Simulation summary

vdW-DF run on Mg17Tl6Al6 in C2, neutral Mg vacancy (site 7 of 9), vs. pure elements, 29 atoms/cell (remark: doubtful: it includes the strain energy of another functional's geometry) finished: E_form = -0.6 eV
PBE run on face-centered cubic Pt finished: volume per atom = 16 Å³/atom; vs measured: volume = 15.08 Å³/atom (diffraction)
PBEsol run on TaNb3C4 in R-3m, (11-20)-oriented surface, 7.9-Å-thick slab finished: mean distance to the closest neighbouring atom = 2.140 Å, film thickness t from the outermost nuclear positions = 6.291 Å, minimum atomic pair distance r_min = 2.070 Å
r2SCAN run on Ni2HfTiO6 in R3 finished: G_H = 81.45 GPa, E_Hill = 213.5 GPa, largest atomic spin magnetic moment = 1.649 Bohr magnetons, enthalpy of mixing ΔH_mix from the R-3 end members NiTiO3 and NiHfO3 = 1.711 meV per atom, Poisson's ratio (Voigt–Reuss–Hill average) = 0.310, longitudinal sound speed in the polycrystalline material = 6.559 km/s
MACE-MPA-0 (machine-learned potential) run on MnCoPdNi in Pmm2 finished: bulk modulus = 163 GPa
HSE06@PBE run on MgZn5O6 in P3m1 finished: calculated widest gap in the density of states around E_F = 2.712 eV, calculated energy gap between occupied and unoccupied states = 2.712 eV
PBEsol run on karelianite (V2O3), (0001)-oriented surface, 9.5-Å-thick slab finished: γ_surf = 1.9 J/m2
rigid-ion Morse (force field) run on SnGe3O8 in Immm finished: enthalpy of mixing ΔH_mix from the P42/mnm end members SnO2 and GeO2 = 32.85 meV per atom
r2SCAN run on Hg3ZnS2Te2 in Cm finished: volume per atom = 29 Å³/atom
PBEsol run on C49 TiSi2 in Cmcm, neutral B interstitial, 30-atom simulation cell finished: electronic density of states near the Fermi level (within about 0.4 eV) = 0.320 states/eV per atom
rev-vdW-DF2 run on monoclinic NbTe2, (010)-oriented surface, 7.2-Å-thick slab finished: electronic density of states near the Fermi level (within about 0.2 eV) = 0.579 states/eV per atom
WC run on ferroelectric LiTaO3, (11-20)-oriented surface, 10.3-Å-thick slab finished: conduction band minimum below the vacuum level = 3.4 eV
HSE06+D3(BJ) run on InGaAl2P4 in R3m, (11-20)-oriented surface, 9.8-Å-thick slab finished: calculated lowest direct band-gap energy E_dir = 1.997 eV
PBEsol run on rhombohedral Sb in R-3m finished: volume per atom = 30 Å³/atom; vs measured: volume = 30.20 Å³/atom (diffraction)
PBE run on Ge3Sn in P-3m1, (10-10)-oriented surface, hydrogen-terminated film, 14.4 Å thick finished: conduction band minimum below the vacuum level = 4.1 eV
HSE06@PBE run on Ba2YNbO6 in Fm-3m, (110)-oriented surface, 6.0-Å-thick slab finished: conduction band minimum below the vacuum level = 2.5 eV